DFT results

1. MoW7 (Im-3m): GGA-PBEsol (remark: doubtful: the k-mesh, or the interpolation on it, may be too coarse) room-temperature resistivity 6.0 uOhm cm
2. rutile SnO2 (P42/mnm), -3% biaxial strain in the (001) plane: GGA-PBEsol C33 409.7 GPa, C44 101.8 GPa, strain-induced change in total energy 21.67 meV per atom, average in-plane stress (σ_xx + σ_yy)/2 (tensile > 0) -9.448 GPa, VRH Poisson's ratio 0.331; vs measured: unstrained SnO2 (P42/mnm): C44 103.1 GPa (single crystal, 300 K); unstrained SnO2 (cassiterite (rutile structure), P42/mnm): C33 449.6 GPa (298 K); unstrained SnO2 (rutile, P42/mnm): Poisson's ratio 0.294 (298 K, Hill average from single-crystal constants, ultrasonic pulse)
3. elemental silicon-II: PET-OMat-S (machine-learned potential) E − E(diamond structure) 307.9 meV per atom
4. BeZnS2 (P-4m2, no. 115), [100] axis strained uniaxially by -2.4%: DFT-LDA reciprocal of the direction-averaged inverse hole effective mass 0.424 m_0, strain-induced change in total energy 4.061 meV per atom, applied uniaxial stress (σ > 0 for tension) -3.298 GPa
5. Cu3Au-type TiZn3: PET-OMat-S (machine-learned potential) (remark: without LO-TO splitting) ω_max(Γ) 251 cm-1
6. CuTaW2 (P4mm, no. 99): GGA-PBEsol room-temperature resistivity 15.4 uOhm cm
7. Al2AsP (R-3m, no. 166): DFT-LDA (remark: without LO-TO splitting) ω_max(Γ) 327 cm-1
8. sellaite (magnesium difluoride): GW (G0W0 from PBE) calculated energy band gap 11.38 eV; vs measured: optical gap 11.8 eV (single crystal)